Crystal & Space group & Case & Theory & Cell volume per atom [Å³/atom] & experiment \\
\hline
In$_7$P$_2$As$_4$Sb & No. 160 & - & r²SCAN+D3(BJ) & 28.2 & - \\
V$_2$SbS & No. 160 & - & PBEsol & 15.8 & - \\
Hf$_8$CN & No. 225 & - & HSE06 & 18.7 & - \\
CuHg$_2$InSe$_4$ & No. 82 & - & PBEsol & 26.3 & - \\
α-CF$_4$ & No. 15 & at 1 GPa & r²SCAN+D4 & 11.4 & CF4 (C2/c) at ambient pressure: volume = 13.28 Å³/atom (diffraction) \\
AuPd$_2$Sn$_2$Sb & No. 166 & - & PBEsol & 21.3 & - \\
ZrNb2ReS8 & P3m1 & +1.6% biaxial strain in the (0001) plane & r²SCAN+D3(BJ) & 20.4 & - \\
Ni2Ga2Sn & P-3m1 & -1.5% biaxial strain in the (0001) plane & LDA & 14.3 & - \\
ordered AlP$_{0.6}$As$_{0.4}$ & No. 44 & at 1 GPa & HSE06 & 21.1 & - \\
TiZn2Si & P4/mmm & - & r²SCAN+D3(BJ)-ATM & 13.8 & - \\
Mg$_2$Cd$_3$SeTe$_4$ & No. 160 & (10$\bar{1}$0)-plane biaxial strain: +2.4% & HSE06 & 34.1 & - \\
InY$_2$AlN$_4$ & No. 82 & - & MACE-MPA-0+D3(BJ) (machine-learned potential) & 15.3 & - \\
LuMo5 & P4/mmm & +1% uniaxial strain along [100] & optB88-vdW & 17.2 & - \\
Pb$_4$CdTeSe$_4$ & No. 87 & - & HSE06 & 29.2 & - \\
LiZnSbO$_4$ & No. 82 & - & MS-PBEl & 14.6 & - \\
Mg$_4$LaGa$_3$ & No. 123 & - & r2SCAN & 22.5 & - \\
CaCd$_2$As$_2$ & No. 139 & - & MACE-MPA-0 (machine-learned potential) & 25.2 & CaCd2As2 (P-3m1): volume = 23.99 Å³/atom (diffraction) \\
HfTa2TiN2 & Pm & - & r2SCAN & 13.4 & - \\
TaGeSi & No. 65 & - & rev-vdW-DF2 & 15.7 & - \\
In$_3$Ga$_2$PAs$_4$ & No. 44 & - & LDA & 24.8 & - \\
cubic BaF2 & Fm-3m & - & r2SCAN & 19.7 & volume = 19.86 Å³/atom (diffraction) \\
InGa$_2$PSb$_2$ & No. 156 & at 6 GPa & PET-OMat-S (machine-learned potential) & 26.1 & - \\
NbV$_2$Au$_9$ & No. 164 & - & PET-OMat-S (machine-learned potential) & 17.8 & - \\
L12 CrNi$_3$ & No. 221 & - & r2SCAN & 11.0 & - \\